Simulation summary

We ran r2SCAN meta-GGA on a (110) slab of CuAg (space group P4/mmm, tetragonal) (6.1 Å thick) and found that its calculated band gap is 0.00 eV. When NiPd₂CoFe₃Mn (space group C2/m, monoclinic) is calculated with HSE06 hybrid DFT, the calculated band gap is 0.00 eV. We ran DFT (PBEsol) on Cu₃Pt₄W (space group I4/mmm, tetragonal) and found that its calculated band gap is 0.00 eV. We ran r2SCAN+SOC on a (001) slab of In₂AuBa₈ (space group C2/m, monoclinic) (7.6 Å thick) and found that its calculated band gap is 0.00 eV. We ran WC on a film with its surfaces parallel to the (100) planes of ZrPdAs₂ (≈8-Å-thick layer, indices in the ordered crystal's lattice basis) and found that its calculated band gap is 0.00 eV. When lead sesquioxide (space group P2₁/c, monoclinic) is calculated with HSE06 hybrid DFT, the calculated band gap is 2.08 eV. We ran HSE03 on a nanosheet of silver chromium thiophosphate (space group P2/c, monoclinic) (1-layer) (remark: not the ground state) and found that its calculated band gap is 2.09 eV. In experiments on bulk AgCrP2S6 (P2/c), the optical gap is 1.32 eV (300 K, absorption onset from transmission and reflection). When AlInCu₂S₂Se₂ (space group C2, monoclinic) is calculated with HSE06 hybrid DFT, the calculated band gap is 1.79 eV. When TaCa₂Na₃O₆ (space group Fddd, orthorhombic) is calculated with HSEsol, the calculated band gap is 5.89 eV. We ran rMS-RPBEl on the (11-20) surface of Ga3AlP2Sb2 (space group P3m1) (10.2 Å film) and found that its calculated band gap is 1.02 eV. When a film with its surfaces parallel to the (010) planes of NiCdF₄ (~10 Å thick ({110} of the parent tetragonal lattice), outermost F replaced by H) is calculated with PBEsol+DMFT, the calculated band gap is 0.73 eV. We ran DFT-LDA on TaRb₃S₂Se₂ (space group Fmm2, orthorhombic) and found that its calculated band gap is 2.28 eV.